First-principles data

Ca2Co6As5 (space group I4/mmm)
functional: DFT (PBE)
lattice constant a: 3.913 Å
lattice constant c: 26.54 Å

FeIr2Zn (space group No. 123), +1% (001) biaxial strain
functional: DFT (PBEsol)
lattice constant a: 2.743 Å
lattice constant c: 7.027 Å
density: 15.88 g/cm³
mean distance to the nearest neighbour: 2.585 Å
shortest distance from Zn to its first shell of neighbours: 2.683 Å
longest distance from Zn to its first shell of neighbours: 2.743 Å

Mg2ZrSnO6 (space group No. 146)
functional: DFT (r2SCAN)
lattice constant a: 5.260 Å
lattice constant c: 14.18 Å
density: 5.200 g/cm³
mean distance to the nearest neighbour: 2.040 Å

Cd3Sn2Se2Te3 (space group No. 12), +1.5% (001) biaxial strain
functional: DFT (r2SCAN)
lattice constant a: 14.40 Å
lattice constant b: 4.392 Å
lattice constant c: 10.48 Å
density: 6.525 g/cm³
mean distance to the nearest neighbour: 2.870 Å
shortest distance from Cd to its first shell of neighbours: 2.822 Å

TaWIr3Co3 (space group No. 38), P = 10 GPa
functional: DFT (r2SCAN)
lattice constant a: 4.273 Å
lattice constant b: 5.348 Å
lattice constant c: 9.106 Å
density: 17.85 g/cm³
mean distance to the nearest neighbour: 2.572 Å
shortest distance from W to its first shell of neighbours: 2.544 Å

V2Fe3Ni3 (space group No. 47)
functional: DFT (r2SCAN)
remark: doubtful
lattice constant a: 3.560 Å
lattice constant b: 3.611 Å
lattice constant c: 7.138 Å
density: 8.063 g/cm³
mean distance to the nearest neighbour: 2.502 Å

C7H7N5O2S (space group No. 2), P = 1.5 GPa
functional: r2SCAN+D3(BJ)
lattice constant a: 6.593 Å
lattice constant b: 6.991 Å
lattice constant c: 9.869 Å
density: 1.791 g/cm³
mean distance to the nearest neighbour: 1.167 Å
shortest distance from H to its first shell of neighbours: 1.010 Å
expt.: C7H7N5O2S (P-1): a = 7.04, b = 7.171, c = 10.367 Å (single crystal, 296 K, single-crystal X-ray diffraction, on the paper's own axes)

LaAu4Ga3 (space group No. 123)
functional: DFT (r2SCAN)
lattice constant a: 4.497 Å
lattice constant c: 7.961 Å
density: 11.71 g/cm³
mean distance to the nearest neighbour: 2.675 Å

Co3Ni2Cu (space group No. 99)
functional: DFT (PBEsol)
lattice constant a: 2.450 Å
lattice constant c: 10.52 Å
density: 9.404 g/cm³
mean distance to the nearest neighbour: 2.426 Å

L12 AuCu3 (space group No. 221)
functional: DFT (r2SCAN)
lattice constant a: 3.737 Å
density: 12.33 g/cm³
mean distance to the nearest neighbour: 2.642 Å
shortest distance from Cu to its first shell of neighbours: 2.642 Å
longest distance from Cu to its first shell of neighbours: 2.642 Å
expt.: a = 3.76 Å (Cu3Au type (L1_2))

silver(II) hexafluoroantimonate (AgSb2F12) (space group No. 2), +1.6% (001) biaxial strain
functional: r2SCAN+D3(BJ)
lattice constant a: 5.157 Å
lattice constant b: 5.511 Å
lattice constant c: 8.520 Å
density: 4.479 g/cm³
mean distance to the nearest neighbour: 1.913 Å
shortest distance from Ag to its first shell of neighbours: 2.113 Å
expt.: AgSb2F12 (P-1): a = 5.224, b = 5.467, c = 8.779 Å (single crystal, single-crystal X-ray diffraction, on the paper's own axes)

C5H9NO3S (space group No. 1)
functional: r2SCAN+D3(BJ)
lattice constant a: 4.994 Å
lattice constant b: 5.711 Å
lattice constant c: 6.380 Å
density: 1.581 g/cm³
mean distance to the nearest neighbour: 1.134 Å
shortest distance from O to its first shell of neighbours: 1.040 Å
expt.: a = 5.09, b = 5.884, c = 6.521 Å (295 K, X-ray diffraction, on the paper's own axes)

strontium zinc oxide (SrZnO2) (space group No. 166), +2% (10-10) biaxial strain
functional: hybrid DFT (HSE06)
lattice constant a: 3.792 Å
lattice constant c: 18.38 Å
density: 3.953 g/cm³
mean distance to the nearest neighbour: 1.960 Å
shortest distance from O to its first shell of neighbours: 1.765 Å
longest distance from O to its first shell of neighbours: 1.765 Å

Hf2Ti2IrCu (space group No. 123), -1.2% (001) biaxial strain
functional: DFT (r2SCAN)
lattice constant a: 3.055 Å
lattice constant c: 10.76 Å
density: 11.71 g/cm³
mean distance to the nearest neighbour: 2.753 Å
shortest distance from Ir to its first shell of neighbours: 2.690 Å
longest distance from Ir to its first shell of neighbours: 2.690 Å

Cd3Zn3S2Se4 (space group No. 6), +0.8% (001) biaxial strain
functional: DFT (r2SCAN)
lattice constant a: 7.165 Å
lattice constant b: 4.124 Å
lattice constant c: 10.07 Å
density: 5.098 g/cm³
mean distance to the nearest neighbour: 2.464 Å
shortest distance from Cd to its first shell of neighbours: 2.545 Å

AuGaBrI3 (space group No. 1)
functional: rVV10
lattice constant a: 5.860 Å
lattice constant b: 6.388 Å
lattice constant c: 7.195 Å
density: 5.492 g/cm³
mean distance to the nearest neighbour: 2.563 Å